With WC, we obtain for CaNiGeSi2 (I4mm) a density of states within about 0.2 eV of the Fermi level of 0.285 states/eV per atom.

Calculations on Ir2PdGe3 (P4/mmm) with PET-OMat-S (machine-learned potential) (remark: without LO-TO splitting) yield a highest zone-center phonon of 211 cm⁻¹.

With PET-OMAD-S (machine-learned potential), we obtain for CsK2InCl4 (P2/m) a lowest optical phonon at the zone centre (negative if imaginary) of 10.69 cm⁻¹.

Calculations on FeSi-type RuSi (P213) (+1.5% axial strain in the [001] direction) with PBEsol yield a computed smallest direct gap of 0.306 eV. Experimentally, unstrained RuSi (P213) has a band gap of 0.31 eV (activated resistivity).